{"compound": "Co₂SiO₄", "space_group": "Pnma", "method": "B3LYP", "calculated smallest direct band-gap energy Eg,dir [eV]": 4.05}
{"compound": "skutterudite CeRu₄P₁₂", "method": "HSE06", "calculated smallest direct band-gap energy Eg,dir [eV]": 0.38, "measured": "band gap 0.08 eV (filled skutterudite, NMR)"}
{"compound": "rock-salt SrS", "space_group": "Fm-3m", "system": "on the r2SCAN+rVV10 structure", "method": "QSGW", "calculated smallest direct band-gap energy Eg,dir [eV]": 5.63, "measured": "smallest direct gap 4.83 eV (NaCl type, single crystal, 2 K, direct gap at X point)"}
{"compound": "rock-salt NaBr", "space_group": "Fm3̄m", "system": "using the r2SCAN-rVV10 relaxed structure", "method": "r²SCAN0", "calculated smallest direct band-gap energy Eg,dir [eV]": 6.65, "measured": "band gap 7.4 eV"}
{"compound": "CdMoTeO6", "space_group": "P-421m", "method": "HSE06", "calculated smallest direct band-gap energy Eg,dir [eV]": 4.64, "measured": "band gap 3.59 eV (tetragonal)"}
{"compound": "Ag₂VI₃O₁₁", "space_group": "Pbca", "system": "using the r2SCAN-rVV10 relaxed structure", "method": "G₀W₀@r²SCAN", "calculated smallest direct band-gap energy Eg,dir [eV]": 2.45}
{"compound": "BiNbO4", "space_group": "Pnna", "method": "HSE06", "calculated smallest direct band-gap energy Eg,dir [eV]": 4.53, "measured": "BiNbO4 (P-1): band gap 3.36 eV (powder, diffuse reflectance)"}
{"compound": "Rb₅Li₆B₁₁O₂₂", "space_group": "C2", "system": "r2SCAN-optimized structure", "method": "PBE0", "calculated smallest direct band-gap energy Eg,dir [eV]": 7.01}
{"compound": "β-BeI₂", "method": "PBE0", "remark": "it relaxed far from the starting structure", "calculated smallest direct band-gap energy Eg,dir [eV]": 5.94}
{"compound": "Cs₂Hg₃I₈", "space_group": "Cm", "method": "rev-vdW-DF2", "calculated smallest direct band-gap energy Eg,dir [eV]": 1.50}
{"compound": "CdSc₂S₄", "space_group": "Fd3̄m", "system": "r2SCAN-optimized structure", "method": "CAM-B3LYP", "calculated smallest direct band-gap energy Eg,dir [eV]": 4.68, "measured": "optical gap 2.3 eV (spinel, optical absorption)"}
{"compound": "rhombohedral BiI₃", "space_group": "R3̄", "method": "LDA", "calculated smallest direct band-gap energy Eg,dir [eV]": 2.22, "measured": "smallest direct gap 1.96 eV (single crystal, spectroscopic ellipsometry)"}
{"compound": "monoclinic ZnWO₄", "system": "r2SCAN-optimized structure", "method": "G₀W₀@PBE", "calculated smallest direct band-gap energy Eg,dir [eV]": 4.40}
{"compound": "Na₂ZnSn₂S₆", "space_group": "Fdd2", "system": "using the r2SCAN-rVV10 relaxed structure", "method": "LC-ωPBE", "calculated smallest direct band-gap energy Eg,dir [eV]": 7.81, "measured": "band gap 2.71 eV (orthorhombic)"}
{"compound": "Ag₅IO₆", "space_group": "R3̄c", "method": "r²SCAN, corrected for spin-orbit coupling", "calculated smallest direct band-gap energy Eg,dir [eV]": 0.36, "measured": "band gap 1.4 eV (optical)"}
{"compound": "α-TeO₂", "method": "r²SCAN+rVV10", "calculated smallest direct band-gap energy Eg,dir [eV]": 3.52, "measured": "smallest direct gap 3.79 eV (alpha-TeO2 (paratellurite), powder, diffuse reflectance spectroscopy)"}
{"compound": "mixed-valence perovskite CsAuCl₃", "system": "using the r2SCAN-rVV10 relaxed structure", "method": "HISS", "calculated smallest direct band-gap energy Eg,dir [eV]": 1.29}
{"compound": "gray Se", "method": "HSE06", "calculated smallest direct band-gap energy Eg,dir [eV]": 2.66, "measured": "smallest direct gap 1.95 eV (at an unstated temperature)"}
{"compound": "PtS", "space_group": "P42/mmc", "method": "B3LYP", "calculated smallest direct band-gap energy Eg,dir [eV]": 1.91, "measured": "band gap 0.64 eV (thermal gap)"}
{"compound": "La2O2Te", "space_group": "I4/mmm", "method": "vdW-DF2", "calculated smallest direct band-gap energy Eg,dir [eV]": 2.10}
{"compound": "La₂O₂(SO₄)", "space_group": "C2/c", "method": "revPBE", "calculated smallest direct band-gap energy Eg,dir [eV]": 4.77, "measured": "band gap 5.3 eV (monoclinic)"}
{"compound": "stephanite (Ag₅SbS₄)", "method": "HSE06+D3", "calculated smallest direct band-gap energy Eg,dir [eV]": 1.51, "measured": "band gap 1.6 eV (stephanite)"}
{"compound": "NbF5", "space_group": "C2/m", "method": "r²SCANh", "calculated smallest direct band-gap energy Eg,dir [eV]": 6.68}
{"compound": "cubic Cs₂AgInCl₆", "system": "using the r2SCAN-rVV10 relaxed structure", "method": "PBE0", "calculated smallest direct band-gap energy Eg,dir [eV]": 3.07}